DFT results

crystal & space group & system & functional & remark & result & measured \\
\hline
Heusler Pd$_{2}$HfAl & - & - & revPBE & - & volume 16.9 Å³/atom & - \\
TlBiS$_{2}$ & R$\bar{3}$m, No. 166 & - & rev-vdW-DF2 & - & calculated band gap 0.36 eV & band gap 0.4 eV \\
hexagonal close-packed Tl & - & - & revPBE & - & unit-cell parameter a 3.655 Å; unit-cell parameter c 5.704 Å & a = 3.46, c = 5.53 Å (hexagonal) \\
2H-SnS$_{2}$ & P$\bar{3}$m1, No. 164 & - & revPBE+D3, Reuss's bound, as under hydrostatic pressure & - & bulk elastic modulus 36 GPa & bulk modulus 29 GPa (berndtite, single crystal, isothermal, linear P-V fit to 5 GPa, static compression) \\
LiIn & Fd$\bar{3}$m, No. 227 & - & vdW-DF-cx & - & ΔH$_{f}$ -0.28 eV/atom & - \\
FeSiO$_{3}$ & Pbca, No. 61 & - & MS2 & - & μ$_{spin}$(Fe) 3.44 μ_B & - \\
Ba$_{2}$HgS$_{5}$ & Pnma, No. 62 & - & SCAN & - & unit-cell parameter a 12.181 Å; b 8.709 Å; unit-cell parameter c 8.431 Å & a = 12.19, b = 8.677, c = 8.371 Å (293 K, diffraction, on the paper's own axes) \\
zinc-blende MgS & - & - & r²SCAN+D4 & - & ΔH$_{f}$ -1.67 eV/atom & MgS (Fm-3m): formation enthalpy -346 kJ/mol (298.15 K) \\
Ni3Ti-type TiPd$_{3}$ & - & - & r²SCAN0 & - & ΔH$_{f}$ -0.76 eV/atom & formation enthalpy -260 kJ/mol \\
BaTe$_{4}$O$_{9}$ & C2/c, No. 15 & - & HSE06 & - & calculated band gap 4.39 eV & - \\
scheelite LiLuF$_{4}$ & - & - & LAK & - & unit-cell parameter a 5.126 Å; unit-cell parameter c 10.569 Å & a = 5.132, c = 10.59 Å (scheelite type) \\
Ba$_{3}$Sr$_{2}$Ti$_{5}$O$_{15}$ & C2/m, No. 12 & - & optB88-vdW & - & calculated band gap 1.82 eV & Ba0.6Sr0.4TiO3 (alloy, Pm-3m): optical gap 3.1 eV (ceramic, UV-vis absorption) \\
paratellurite (TeO$_{2}$) & - & - & r²SCAN & - & ΔH$_{f}$ -1.08 eV/atom & formation enthalpy -77.3 kcal/mol, or -1.12 eV/atom (298 K) \\
bowieite (Rh$_{2}$S$_{3}$) & - & on the r2SCAN structure & r²SCANh & - & calculated smallest direct band-gap energy E$_{g}$,dir 1.04 eV & band gap 0.8 eV (orthorhombic, thermal gap) \\
Cs$_{2}$NaBiCl$_{6}$ & Fm$\bar{3}$m, No. 225 & - & r²SCAN & - & calculated smallest direct band-gap energy E$_{g}$,dir 4.35 eV & - \\
tetradymite-type Sb$_{2}$Te$_{2}$Se & - & - & PBEsol & - & volume 29.8 Å³/atom & volume 30.32 Å³/atom (302 K, diffraction) \\
In$_{6}$S$_{7}$ & P2$_{1}$/m, No. 11 & - & rVV10 & - & volume 24.2 Å³/atom & volume 22.86 Å³/atom (diffraction) \\
Sr$_{2}$Bi$_{2}$O$_{5}$ & Pnma, No. 62 & on the r2SCAN structure & LC-ωPBE & - & calculated band gap 7.89 eV & - \\
BN & F-43m & - & revPBE+D3 & without LO-TO splitting & highest-frequency Γ mode without LO–TO splitting 1055 cm-1 & highest zone-centre phonon 1054 cm⁻¹ \\
Li2Pt3B & P4332 & - & HSE06 & - & volume 13.0 Å³/atom & volume 12.84 Å³/atom (diffraction) \\
pyrite-type MnSe$_{2}$ & - & - & r²SCAN0 & - & volume 22.4 Å³/atom & volume 22.02 Å³/atom (diffraction) \\
Na$_{2}$SrGeS$_{4}$ & R3c, No. 161 & - & rVV10 & - & calculated band gap 2.29 eV & optical gap 3.8 eV (at an unstated temperature, from the absorption edge) \\
scheelite SrWO$_{4}$ & - & - & PBE+U & - & calculated band gap 4.56 eV & - \\
AlB2-type ZrB$_{2}$ & P6/mmm, No. 191 & - & LAK & - & C$_{33}$ 446 GPa; C$_{44}$ 258 GPa; C$_{66}$ 265 GPa & C33 436 GPa (single crystal, 300 K, rectangular parallelepiped resonance), C44 247.5 GPa (single crystal, 300 K), C66 255.4 GPa (single crystal, 300 K, rectangular parallelepiped resonance) \\
Mg2Pb & Fm-3m & - & HSEsol & - & isotropic modulus of rigidity 32.4 GPa; polycrystalline Young's modulus E 78.2 GPa; polycrystalline Poisson's ratio ν 0.207; C$_{11}$ 82.3 GPa; C$_{12}$ 25.5 GPa; C$_{13}$ 25.5 GPa & shear modulus 28.3 GPa, Young's modulus 68.2 GPa, Poisson's ratio 0.21, C11 71.7 GPa, C12 22.1 GPa \\
diamond cubic Si & - & on the r2SCAN structure & G₀W₀@PBE & - & calculated band gap 1.20 eV & band gap 1.17 eV (0 K) \\
orthorhombic CaGeO$_{3}$ perovskite & - & - & r²SCAN0 & - & calculated smallest direct band-gap energy E$_{g}$,dir 5.38 eV & - \\
rutile CrO2 & P42/mnm & - & revPBE+D3 & - & ΔH$_{f}$ -1.80 eV/atom & formation enthalpy -598 kJ/mol (298 K) \\
L12 CoPt$_{3}$ & - & - & r²SCAN+rVV10 & - & E$_{coh}$ 5.97 eV/atom & - \\
infinite-layer LaNiO$_{2}$ & - & - & revPBE+D3 & - & volume 12.9 Å³/atom & - \\
SmScO3 & Pnma & - & PBE0 & - & bulk elastic modulus 177 GPa & - \\
antifluorite Li2Te & Fm-3m & - & r²SCAN+D4 & - & unit-cell parameter a 6.487 Å & a = 6.504 Å (antifluorite) \\